formula; space group; case; theory; result; experiment
Ba2Ag2PBi; P-6m2, #187; +1.5% (11-20) biaxial strain; GGA-PBEsol; "lattice constant a 4.749 Å; lattice constant c 9.089 Å; density 6.923 g/cm³; mean distance to the nearest neighbour 2.950 Å; shortest distance from Ba to its first shell of neighbours 3.439 Å; longest distance from Ba to its first shell of neighbours 3.700 Å"; -
ordered Sb2Se0.5Te2.5; R-3m, #166; -2.25% (001) biaxial strain; PBE+D3(BJ); "lattice constant a 4.138 Å; lattice constant c 60.51 Å; density 6.688 g/cm³; mean distance to the nearest neighbour 2.992 Å; shortest distance from Te to its first shell of neighbours 2.976 Å; longest distance from Te to its first shell of neighbours 3.129 Å"; -
MnFePdNi; P3m1, #156; -; GGA-PBEsol; "lattice constant a 2.550 Å; lattice constant c 8.071 Å; density 10.08 g/cm³; mean distance to the nearest neighbour 2.397 Å"; -
ScMn6Sn6; P6/mmm, #191; without spin polarization; GGA-PBEsol; "lattice constant a 5.231 Å; lattice constant c 8.749 Å; density 8.706 g/cm³; mean distance to the nearest neighbour 2.667 Å"; ScMn6Sn6 (P6/mmm): a = 5.489, c = 8.989 Å
EuW4Si2; Pnnm, #58; -; PBE+U; "lattice constant a 7.234 Å; lattice constant b 16.53 Å; lattice constant c 4.411 Å"; -
Ba2BiTaO6; P4/mmm, #123; under 8 GPa pressure; DFT-LDA; "lattice constant a 4.173 Å; lattice constant c 8.358 Å; density 8.678 g/cm³; mean distance to the nearest neighbour 2.205 Å; shortest distance from O to its first shell of neighbours 1.906 Å; longest distance from O to its first shell of neighbours 2.086 Å"; -
Ga2S2Se; P-3m1, #164; -; PBE+D3(BJ); "lattice constant a 3.689 Å; lattice constant c 9.615 Å; density 4.139 g/cm³; longest distance from Ga to its first shell of neighbours 2.363 Å"; -
ordered W0.5Mo0.5Se2; Pmmn, #59; -; PBE+D3(BJ); "lattice constant a 3.280 Å; lattice constant b 12.76 Å; lattice constant c 5.683 Å; density 8.321 g/cm³; mean distance to the nearest neighbour 2.531 Å; shortest distance from Mo to its first shell of neighbours 2.530 Å"; -